First-principles data

Experimentally, Se (P3121) has a bulk modulus of 9.1 GPa (hexagonal, 298 K). We ran PBE+D4 on Se (P3121) and found that its bulk modulus B_0 is 30 GPa.
We ran rSCAN on HfWO4 (P4/mmm) (+3% biaxial strain in the (110) plane) and found that its density of states N(E) averaged over approximately E_F ± 0.2 eV is 0.786 states/eV per atom.
When ordered Hf₀.₅Zr₀.₅SiO₄ (I-4m2) (+4.5% (001) biaxial strain) is calculated with PBEsol, the ε_⊥ (normal to the (001) plane) is -2.341 %.
We ran LAK on Mo2C (Pbcn) and found that its density of states N(E) averaged over approximately E_F ± 0.4 eV is 0.523 states/eV per atom.
We ran PBE on LiPt₂Sn (P6₃/mmc) (+1.5% (0001) biaxial strain) (remark: doubtful) and found that its density of states N(E) averaged over approximately E_F ± 0.2 eV is 0.402 states/eV per atom and its E(ε) − E(0) is 5.248 meV per atom.
When TiS2 (P-3m1) is measured, the band gap is 0.3 eV (give or take 0.1, an indirect gap, at an unstated temperature, by angle-resolved photoemission, on a nearly stoichiometric sample). We ran mBJ on cubic TiS₂ (ε_biax = +2.25% in the (001) plane, all other strains zero) and found that its theoretical E_gap is 0.31 eV.
Experiment gives PtAl (P213) at ambient pressure a band gap of 0 eV (a metal, no gap). We ran r2SCAN on B20 PtAl (P213) (at 6 GPa) and found that its theoretical E_gap is 0.00 eV.
We ran PBE+D3(BJ) on ordered W₀.₅Mo₀.₅S₀.₇₅Se₁.₂₅ (P3m1) (-3% (0001) biaxial strain) and found that its average volume per atom is 17.9 Å³ per atom.
We ran PBEsol on Ta2MoLi (Fm-3m) (remark: doubtful) and found that its Fermi-surface average of v_F is 3.625 10⁵ m/s.
When In4Te2SeS (Pm) is calculated with PBE, the cell length a is 5.072 Å, the cell length b is 4.289 Å, the unit-cell edge length c is 11.26 Å, the mass density is 5.595 g/cm^3, the ⟨d_NN⟩ is 2.728 Å and the conventional unit cell angle β is 90.81 deg.
When ordered SrZr₀.₅Ti₀.₅O₃ (Pmm2) is calculated with PBE, the average volume per atom is 13.6 Å³ per atom.
When SnGeF8 (C2/m) (+1% uniaxial strain along [010]) is calculated with MACE-MPA-0+D3(BJ) (machine-learned potential), the E(ε) − E(0) is 0.972 meV per atom and the stress along the uniaxial loading direction (positive for tension) is 2.220 GPa.
When NbWS₂Se₂ (P3m1) is calculated with PBE+D3(BJ), the cell length a is 3.284 Å, the unit-cell edge length c is 12.33 Å, the mass density is 7.190 g/cm^3, the ⟨d_NN⟩ is 2.477 Å, the minimum first-shell coordination distance d_min of Nb is 2.444 Å and the longest Nb bond length in the first coordination shell is 2.581 Å.
When a sheet of HfSnS2Se2 (+2% uniaxial strain in its plane, at right angles to a shortest lattice vector, other dimensions held) is calculated with r2SCAN, the E(ε) − E(0) is 2.794 meV per atom and the 2D uniaxial stress σ (positive in tension) is 1.112 N/m.
We ran PBEsol on IrCoGeSi (P2₁) and found that its theoretical E_gap is 0.00 eV.
When RbKGeF₆ (P3m1) is calculated with SevenNet-l3i5 (machine-learned potential), the average volume per atom is 16.2 Å³ per atom.